Calculated properties

Ag<sub>2</sub>GeS<sub>3</sub> (No. 8), Cd<sub>Ag</sub>, 1 in 12 by PBEsol+D3(BJ) => calculated widest gap near the Fermi level 0.348 eV, calculated gap between filled and empty levels 0.000 eV; vs lab value: Ag2GeS3 (Cmc21): optical gap = 2.04 eV (extrapolated as for an indirect gap, at an unstated temperature, by diffuse reflectance, on a polycrystalline sample)
RuNi5Cu2 (Immm) by DFT (r2SCAN) => density of states within about 0.4 eV of the Fermi level 0.955 states/eV per atom, spin polarisation near the Fermi level -45.98 %, largest spin moment on one atom 1.495 μB